We ran HSE06 on rhombohedral sodium lanthanum niobium oxide NaLa$_{2}$NbO$_{6}$ [R3] and found that its single-crystal elastic constant C44 is 44.89 GPa, its Poisson's ratio (Hill) is 0.217, its polycrystalline longitudinal sound velocity is 4.775 km/s, its transverse acoustic velocity v$_{T}$ in polycrystalline form is 2.871 km/s and its θ$_{D}$ from elastic constants is 389.5 K.

We ran PET-OMat-S (machine-learned potential) on rhombohedral sodium thallium bismuth iodide Na$_{2}$TlBiI$_{6}$ [R3] and found that its single-crystal elastic constant C44 is 5.35 GPa, its Poisson's ratio (Hill) is 0.342, its polycrystalline longitudinal sound velocity is 1.958 km/s, its transverse acoustic velocity v$_{T}$ in polycrystalline form is 0.960 km/s and its θ$_{D}$ from elastic constants is 91.02 K.

We ran PBEsol on rhombohedral B$_{2}$Al$_{5}$As$_{4}$Sb$_{3}$ [R3m] and found that its single-crystal elastic constant C44 is 34.71 GPa, its Poisson's ratio (Hill) is 0.279, its Vickers hardness predicted by an empirical model is 5.428 GPa, its polycrystalline longitudinal sound velocity is 5.206 km/s, its transverse acoustic velocity v$_{T}$ in polycrystalline form is 2.881 km/s and its θ$_{D}$ from elastic constants is 338.5 K.

When tetragonal yttrium scandium indium nitride YSc$_{2}$InN [P4/mmm] is calculated with PET-OMAD-S (machine-learned potential), the single-crystal elastic constant C44 is 65.11 GPa, the Poisson's ratio (Hill) is 0.208, the polycrystalline longitudinal sound velocity is 6.020 km/s, the transverse acoustic velocity v$_{T}$ in polycrystalline form is 3.654 km/s and the θ$_{D}$ from elastic constants is 452.8 K.

When Ag2TeI6 [P-31m] is calculated with MACE-MPA-0+D3(BJ) (machine-learned potential), the single-crystal elastic constant C44 is 3.79 GPa and the Poisson's ratio (Hill) is 0.307.

We ran MACE-MPA-0 (machine-learned potential) on InB3Sb4 [P-4m2] (remark: doubtful: it relaxed to a cell whose proportions differ from the given one's by over 8%) and found that its single-crystal elastic constant C44 is 19.47 GPa, its Poisson's ratio (Hill) is 0.369, its Vickers hardness predicted by an empirical model is 3.568 GPa, its polycrystalline longitudinal sound velocity is 4.347 km/s, its transverse acoustic velocity v$_{T}$ in polycrystalline form is 1.982 km/s and its θ$_{D}$ from elastic constants is 237.8 K.

We ran SevenNet-0 (machine-learned potential) on In4Sb3Se [I-42m] and found that its single-crystal elastic constant C44 is 8.87 GPa, its Poisson's ratio (Hill) is 0.383, its polycrystalline longitudinal sound velocity is 2.921 km/s, its transverse acoustic velocity v$_{T}$ in polycrystalline form is 1.273 km/s and its θ$_{D}$ from elastic constants is 129.4 K.

We ran PBEsol on tetragonal Y$_{4}$SiGeS$_{2}$ [I$\bar{4}$m2] and found that its single-crystal elastic constant C44 is 34.07 GPa, its Poisson's ratio (Hill) is 0.238, its polycrystalline longitudinal sound velocity is 5.614 km/s, its transverse acoustic velocity v$_{T}$ in polycrystalline form is 3.293 km/s and its θ$_{D}$ from elastic constants is 385.8 K.

We ran PET-OMAD-S (machine-learned potential) on trigonal Hf$_{2}$MoSiC$_{4}$ [P3m1] and found that its single-crystal elastic constant C44 is 30.89 GPa and its Poisson's ratio (Hill) is 0.383.

When tetragonal Ta-Nb-Mo compound TaNbMo$_{2}$ [P4/mmm] is calculated with PET-OMAD-S (machine-learned potential), the single-crystal elastic constant C44 is 40.97 GPa, the Poisson's ratio (Hill) is 0.379, the polycrystalline longitudinal sound velocity is 4.871 km/s, the transverse acoustic velocity v$_{T}$ in polycrystalline form is 2.151 km/s and the θ$_{D}$ from elastic constants is 285.1 K.

When RuNiCu [P3m1] is calculated with MACE-MPA-0 (machine-learned potential), the single-crystal elastic constant C44 is 80.99 GPa, the Poisson's ratio (Hill) is 0.301, the polycrystalline longitudinal sound velocity is 5.644 km/s, the transverse acoustic velocity v$_{T}$ in polycrystalline form is 3.013 km/s and the θ$_{D}$ from elastic constants is 433.5 K.

We ran PET-OMat-S (machine-learned potential) on tetragonal Zr-Ta-W compound ZrTa$_{2}$W [P4/mmm] and found that its single-crystal elastic constant C44 is 35.31 GPa, its Poisson's ratio (Hill) is 0.376, its polycrystalline longitudinal sound velocity is 3.838 km/s, its transverse acoustic velocity v$_{T}$ in polycrystalline form is 1.711 km/s and its θ$_{D}$ from elastic constants is 215.8 K.

When trigonal PbGeSi$_{4}$ [P3m1] is calculated with PET-OMAD-S (machine-learned potential), the single-crystal elastic constant C44 is 26.11 GPa, the Poisson's ratio (Hill) is 0.292, the polycrystalline longitudinal sound velocity is 4.836 km/s, the transverse acoustic velocity v$_{T}$ in polycrystalline form is 2.623 km/s and the θ$_{D}$ from elastic constants is 305.3 K.

We ran PBEsol on chalcopyrite copper gallium sulfide and found that its single-crystal elastic constant C44 is 52.43 GPa, its highest Γ-point phonon frequency of the simulation cell is 354.9 1/cm, its Poisson's ratio (Hill) is 0.310, its polycrystalline longitudinal sound velocity is 5.551 km/s, its transverse acoustic velocity v$_{T}$ in polycrystalline form is 2.913 km/s and its θ$_{D}$ from elastic constants is 368.1 K. When it is measured, the Debye temperature is 356 K (limit T to 0 K).

When hexagonal Y-Ni-Bi compound YNiBi [P6$_{3}$/mmc] is calculated with PBEsol, the single-crystal elastic constant C44 is 43.13 GPa, the Poisson's ratio (Hill) is 0.349, the polycrystalline longitudinal sound velocity is 3.705 km/s, the transverse acoustic velocity v$_{T}$ in polycrystalline form is 1.786 km/s and the θ$_{D}$ from elastic constants is 214.9 K.

When cubic Sc-Ni-Sn compound ScNiSn [F$\bar{4}$3m] is calculated with LDA, the single-crystal elastic constant C44 is 37.22 GPa, the Poisson's ratio (Hill) is 0.321, the polycrystalline longitudinal sound velocity is 5.124 km/s, the transverse acoustic velocity v$_{T}$ in polycrystalline form is 2.633 km/s and the θ$_{D}$ from elastic constants is 334.0 K.

We ran PET-OMat-S (machine-learned potential) on CdHg4Zn3S8 [R3m] and found that its single-crystal elastic constant C44 is 19.10 GPa, its Poisson's ratio (Hill) is 0.333, its polycrystalline longitudinal sound velocity is 3.755 km/s, its transverse acoustic velocity v$_{T}$ in polycrystalline form is 1.880 km/s and its θ$_{D}$ from elastic constants is 217.0 K.

When trigonal lanthanum scandium indium nitride LaSc$_{2}$In$_{3}$N$_{6}$ [P3m1] is calculated with PET-OMat-S (machine-learned potential), the single-crystal elastic constant C44 is 71.69 GPa, the Poisson's ratio (Hill) is 0.269, the polycrystalline longitudinal sound velocity is 6.198 km/s, the transverse acoustic velocity v$_{T}$ in polycrystalline form is 3.485 km/s and the θ$_{D}$ from elastic constants is 486.9 K.

When hexagonal Ti$_{2}$Nb$_{3}$CN$_{4}$ [P$\bar{6}$m2] is calculated with PET-OMat-S (machine-learned potential), the single-crystal elastic constant C44 is 82.84 GPa and the Poisson's ratio (Hill) is 0.281.

When tetragonal scandium copper selenide ScCuSe$_{2}$ [P$\bar{4}$2$_{1}$m] is calculated with MACE-MPA-0 (machine-learned potential), the single-crystal elastic constant C44 is 33.49 GPa, the Poisson's ratio (Hill) is 0.286, the polycrystalline longitudinal sound velocity is 4.405 km/s, the transverse acoustic velocity v$_{T}$ in polycrystalline form is 2.413 km/s and the θ$_{D}$ from elastic constants is 293.1 K.

We ran PBEsol on trigonal Hg$_{2}$Zn$_{2}$S$_{3}$Se [P3m1] and found that its single-crystal elastic constant C44 is 16.03 GPa, its Poisson's ratio (Hill) is 0.358, its polycrystalline longitudinal sound velocity is 3.725 km/s, its transverse acoustic velocity v$_{T}$ in polycrystalline form is 1.750 km/s and its θ$_{D}$ from elastic constants is 206.5 K.

When cubic sodium magnesium antimonide NaMgSb [F$\bar{4}$3m] is calculated with BEEF-vdW, the single-crystal elastic constant C44 is 17.04 GPa, the Poisson's ratio (Hill) is 0.255, the polycrystalline longitudinal sound velocity is 4.143 km/s, the transverse acoustic velocity v$_{T}$ in polycrystalline form is 2.377 km/s and the θ$_{D}$ from elastic constants is 256.4 K.

When LiGaC [F-43m] is calculated with PBEsol, the single-crystal elastic constant C44 is 106.9 GPa, the Poisson's ratio (Hill) is 0.133, the polycrystalline longitudinal sound velocity is 7.762 km/s, the transverse acoustic velocity v$_{T}$ in polycrystalline form is 5.051 km/s and the θ$_{D}$ from elastic constants is 765.3 K.

We ran PBEsol on cubic Hf-Au-Cu-Zn compound HfAuCuZn [F$\bar{4}$3m] and found that its single-crystal elastic constant C44 is 50.63 GPa, its unscreened plasma energy averaged over polarisation directions is 4.688 eV, its orientation-averaged ρλ product is 14.34 10⁻¹⁶ Ω m² and its Poisson's ratio (Hill) is 0.424.

When cubic perovskite yttrium orthoaluminate is calculated with PBEsol, the single-crystal elastic constant C44 is 152.7 GPa, the Poisson's ratio (Hill) is 0.220, the polycrystalline longitudinal sound velocity is 8.645 km/s, the transverse acoustic velocity v$_{T}$ in polycrystalline form is 5.179 km/s and the θ$_{D}$ from elastic constants is 793.7 K. In the lab, YAlO3 (Pnma) shows a longitudinal speed of sound of 8.13 km/s (at room temperature, from the elastic moduli and density). In the lab, YAlO3 (perovskite structure, Pnma) shows a transverse speed of sound of 4.57 km/s (polycrystal).

We ran PBEsol on Sr2ScRuO6 [Fm-3m] (remark: not the ground state) and found that its single-crystal elastic constant C44 is 74.17 GPa, its maximum local spin moment is 1.308 μ_B, its Poisson's ratio (Hill) is 0.268, its polycrystalline longitudinal sound velocity is 7.137 km/s, its transverse acoustic velocity v$_{T}$ in polycrystalline form is 4.017 km/s and its θ$_{D}$ from elastic constants is 573.2 K. Experimentally, Sr2ScRuO6 (P21/c) has an ordered moment of 1.97 μB (for Ru, 3 K, neutron powder diffraction).

When tetragonal cesium gold bromide Cs$_{5}$AuBr$_{4}$ [I4/mmm] is calculated with PET-OMat-S (machine-learned potential), the single-crystal elastic constant C44 is 3.21 GPa, the Poisson's ratio (Hill) is 0.294, the polycrystalline longitudinal sound velocity is 2.102 km/s, the transverse acoustic velocity v$_{T}$ in polycrystalline form is 1.135 km/s and the θ$_{D}$ from elastic constants is 101.9 K.

When rhombohedral MgCdSeTe [R3m] is calculated with PET-OMat-S (machine-learned potential), the single-crystal elastic constant C44 is 11.71 GPa, the Poisson's ratio (Hill) is 0.339, the polycrystalline longitudinal sound velocity is 3.550 km/s, the transverse acoustic velocity v$_{T}$ in polycrystalline form is 1.752 km/s and the θ$_{D}$ from elastic constants is 185.1 K.

When tetragonal Mo-Pd compound MoPd$_{8}$ [I4/mmm] is calculated with EAM (force field), the single-crystal elastic constant C44 is 60.78 GPa, the Poisson's ratio (Hill) is 0.393, the polycrystalline longitudinal sound velocity is 4.395 km/s, the transverse acoustic velocity v$_{T}$ in polycrystalline form is 1.846 km/s and the θ$_{D}$ from elastic constants is 251.6 K.

We ran MACE-MPA-0 (machine-learned potential) on trigonal In$_{5}$AlAs$_{2}$Sb$_{4}$ [P3m1] and found that its single-crystal elastic constant C44 is 16.02 GPa, its Poisson's ratio (Hill) is 0.316, its Vickers hardness predicted by an empirical model is 2.824 GPa, its polycrystalline longitudinal sound velocity is 3.654 km/s, its transverse acoustic velocity v$_{T}$ in polycrystalline form is 1.895 km/s and its θ$_{D}$ from elastic constants is 197.1 K.

We ran PET-OMAD-S (machine-learned potential) on SrCa3S4 [P4/mmm] and found that its single-crystal elastic constant C44 is 29.63 GPa, its Poisson's ratio (Hill) is 0.229, its polycrystalline longitudinal sound velocity is 6.003 km/s, its transverse acoustic velocity v$_{T}$ in polycrystalline form is 3.560 km/s and its θ$_{D}$ from elastic constants is 409.9 K.

When hexagonal Mn$_{6}$SiGe$_{2}$ [P$\bar{6}$2m] is calculated with MACE-MPA-0 (machine-learned potential) (remark: doubtful: it relaxed to a cell whose proportions differ from the given one's by over 8%), the single-crystal elastic constant C44 is 92.44 GPa, the Poisson's ratio (Hill) is 0.263, the polycrystalline longitudinal sound velocity is 5.162 km/s, the transverse acoustic velocity v$_{T}$ in polycrystalline form is 2.928 km/s and the θ$_{D}$ from elastic constants is 411.7 K.